We ran DFT (r2SCAN) on InPt₆Hf in Fm3̄m, No. 225 and found that its magnetic moment is 0.00 μ_B/atom.
When Bi₃W in Pnma, No. 62 is calculated with r²SCAN+rVV10, the magnetic moment is 0.00 μ_B/atom.
We ran the RPA on the rivals' mixture (on r²SCAN's orbitals) on ScZn₂LiS₄ in P3̄m1, No. 164 and found that its energy relative to the competing phase assemblage in the random-phase approximation is 52 meV atom⁻¹.
We ran the RPA on formation and cohesion (on r²SCAN's orbitals) on YPd15Sn4 in P4/mmm and found that its RPA atomization energy per atom is 4.19 eV per atom.
When Pd₅Ni₃Te in C2/m, No. 12 is calculated with DFT (r2SCAN), the mean atomic volume is 14.6 Å^3/atom.
We ran DFT (r2SCAN) on Cu₂BaS₂ in P2₁/c, No. 14 and found that its E_f is -1.06 eV per atom.
When Ni₃Nb₂P₄ in P2₁/m, No. 11 is calculated with r²SCAN+rVV10, the magnetic moment is 0.00 μ_B/atom.
When PdNi₃Sb₃ in R3̄m, No. 166 is calculated with r²SCAN+rVV10, the mean atomic volume is 16.9 Å^3/atom.
We ran DFT (r2SCAN) on Cu₄CaO₃ in I4/mmm, No. 139 and found that its theoretical density is 6.19 g/cc, its E_compound − E_competing phases is 262 meV atom⁻¹, its crystal binding energy relative to isolated atoms is 4.21 eV per atom and its electronic DOS g(EF) is 0.35 per eV per atom.
We ran DFT (r2SCAN) on HfI₂Br in C2/m, No. 12 and found that its theoretical density is 5.79 g/cc, its E_compound − E_competing phases is 61 meV atom⁻¹ and its crystal binding energy relative to isolated atoms is 3.68 eV per atom.
When Cr₃Ti₃Ge₂Si in P6̄2m, No. 189 is calculated with DFT (r2SCAN), the mean atomic volume is 14.6 Å^3/atom.
When Sn₂Cr₂S₅ in P1, No. 1 is calculated with r²SCAN+rVV10 (remark: the magnetic order is undecided), the magnetic moment is 0.67 μ_B/atom.
We ran DFT (r2SCAN) on WZn₃PrN₅ in P2₁, No. 4 (remark: 4f levels left out) and found that its theoretical band gap is 1.64 eV.
When Fe8Ti3O16 in P-1 is calculated with r²SCAN+U, the highest magnetic moment on any atom is 3.90 Bohr magnetons, the μ_0M_s is 0.61 T and the energy by which FM order is favored over the best competing order is -36 meV per magnetic atom.
We ran r²SCAN+rVV10 on Ga₃Br₅ in R3, No. 146 and found that its theoretical density is 3.87 g/cc, its E_compound − E_competing phases is 51 meV atom⁻¹ and its crystal binding energy relative to isolated atoms is 2.80 eV per atom.
When MoNbCo₂S₆ in P3̄m1, No. 164 is calculated with r²SCAN+rVV10, the theoretical density is 5.05 g/cc, the E_compound − E_competing phases is 46 meV atom⁻¹, the crystal binding energy relative to isolated atoms is 4.98 eV per atom and the electronic DOS g(EF) is 0.16 per eV per atom.
When Mg2SnS4 in I-42d is calculated with hybrid DFT (HSE06), the theoretical Eg (direct) is 2.83 eV and the theoretical electronic band gap Eg with SOC included is 2.83 eV. Experiment gives Mg2SnS4 (orthorhombic, Pnma) a band gap of 2.05 eV (approximate).
We ran r²SCANh on Sr₂₇Se₂₀S₆ in R3̄m, No. 166 and found that its theoretical density is 4.23 g/cc and its E_compound − E_competing phases is 12 meV atom⁻¹.
We ran r²SCAN+U on Cu3HgMnSbO6 in C2 and found that its mean atomic volume is 13.3 Å^3/atom.
When V₂LiO₂F₂ in I4₁md, No. 109 is calculated with r²SCAN+U, the shear modulus G is 37 GPa and the modulus of elasticity is 97 GPa.
When Ni₂Sb₂Te₅ in P6̄m2, No. 187 is calculated with r²SCAN+rVV10, the magnetic moment is 0.00 μ_B/atom.
We ran DFT (r2SCAN) on an AgCs₃O(112̄0) slab in P6₃/mmc, No. 194 and found that its surface energy is 0.13 J/m^2.
We ran r²SCAN+rVV10 on KFr₂Sb in Pmn2₁, No. 31 and found that its theoretical density is 5.49 g/cc.
We ran DFT (r2SCAN) on a B₆Sb(101̄4) slab in R3̄m, No. 166 and found that its surface energy is 1.63 J/m^2.
When Al₂CuFe₂ in I4/mmm, No. 139 (j: 0.6, double counting: fixed, bands: pbesol, kelvin: 600) is calculated with PBEsol+DMFT at 600 K with J = 0.6 eV and a fixed double counting, the relative DMFT spectral weight of the magnetic ions at the poorer gap edge (taken as 0 for no gap or a gap set by a wide band) is 0.00 %.
We ran r²SCAN+rVV10 on Cu2CdSnTe3Se in Cm and found that its mean atomic volume is 28.3 Å^3/atom.
When CuAs2 in P21/c is calculated with hybrid DFT (HSE06), the negative of the reaction energy for O₂ uptake is 3.94 eV per molecule and the gravimetric O₂ uptake in the first step is 16.9 %.
When FeLi₂O₃ in P2₁/c, No. 14 (double counting: following, bands: pbesol, kelvin: 600) is calculated with PBEsol+DMFT at 600 K, the relative DMFT spectral weight of the magnetic ions at the poorer gap edge (taken as 0 for no gap or a gap set by a wide band) is 44 %.
We ran DFT (r2SCAN) on GeIr₂O₆ in P4̄2₁m, No. 113 and found that its magnetic moment is 0.00 μ_B/atom.
We ran DFT (r2SCAN) on tungsten tetraboride in Immm, No. 71 and found that its incompressibility is 300 GPa. Experiment gives WB4 (hexagonal hP10, P63/mmc) a bulk modulus of 262.5 GPa (single crystal, 295 K, single-crystal X-ray diffraction under pressure to 54 GPa).
When Co₂Mn₉Ho₃B₄ in P6/mmm, No. 191 is calculated with DFT (r2SCAN), the mean atomic volume is 13.3 Å^3/atom.
We ran r²SCAN+rVV10 on Y₂GeS in I4₁/amd, No. 141 and found that its E_f is -1.75 eV per atom.